As measured, unstrained SiO2 (P3121) has a volume of 12.56 Å³/atom (diffraction). SiO2 in C2 (+1% biaxial strain in the (001) plane) was studied in CHGNet 0.3.0+D3(BJ) (machine-learned potential), where its volume equals 17.3 Å³/atom.

Within r2SCAN meta-GGA, ordered In0.5Ga0.5As in Pmn21, orthorhombic is found to have a volume of 25.5 Å³/atom.

Within revPBE, RuAl2 in I4/mmm, tetragonal is found to have a volume of 14.2 Å³/atom.

WMo3S8 in Imm2 was studied in optB88-vdW, where its volume equals 18.5 Å³/atom.

In experiments on unstrained InGaO3 (P63/mmc), the volume is 11.42 Å³/atom (diffraction). Within PET-OMat-S+D3(BJ) (machine-learned potential), monoclinic InGaO3 (-1.5% biaxial strain in the (001) plane) is found to have a volume of 12.4 Å³/atom.

When CaH4As2O8 (P-1) is measured, the volume is 10.99 Å³/atom (diffraction). CaH4As2O8 in P-1, triclinic was studied in SevenNet-0 (machine-learned potential), where its volume equals 11.6 Å³/atom.

When CuScO2 (P63/mmc) at ambient pressure is measured, the volume is 12.78 Å³/atom (11 K, diffraction). Within DFT (PBE), CuScO2 in R3m, rhombohedral (at 1.5 GPa) is found to have a volume of 12.8 Å³/atom.

Within PBE+U, MnCu3Ni2O6 in P-3m1 is found to have a volume of 11.5 Å³/atom.

Sc2AlN3 in P-3m1, trigonal was studied in MACE-MPA-0 (machine-learned potential), where its volume equals 10.5 Å³/atom.

Within PET-OMat-S (machine-learned potential), HfZrSi2O8 in I-4m2, tetragonal (-0.5% biaxial strain in the (110) plane) is found to have a volume of 11.0 Å³/atom.

Within DFT (PBE), ordered Hf0.4Ti0.6C in R-3m, rhombohedral is found to have a volume of 11.2 Å³/atom.

SnGeSi12 in R3m (+0.75% biaxial strain in the (0001) plane) was studied in GFN1-xTB (tight binding), where its volume equals 23.0 Å³/atom.

As measured, ZnV2O6 (C2) at ambient pressure has a volume of 11.07 Å³/atom (diffraction). Within MACE-MPA-0 (machine-learned potential), brannerite-type ZnV2O6 in C2/m, monoclinic (at 8 GPa) is found to have a volume of 10.7 Å³/atom.

Within rigid-ion Morse (force field), BaCaTi2O6 in Pmm2, orthorhombic (+1.5% uniaxial strain along [010]) (remark: doubtful) is found to have a volume of 12.2 Å³/atom.

Measurements on YZn (Pm-3m) find a volume of 22.56 Å³/atom (diffraction). B2 YZn was studied in MACE-MPA-0 (machine-learned potential), where its volume equals 22.9 Å³/atom.

SnSi3C4 in P-43m (+1.6% uniaxial strain along [111]) was studied in r2SCAN meta-GGA, where its volume equals 11.7 Å³/atom.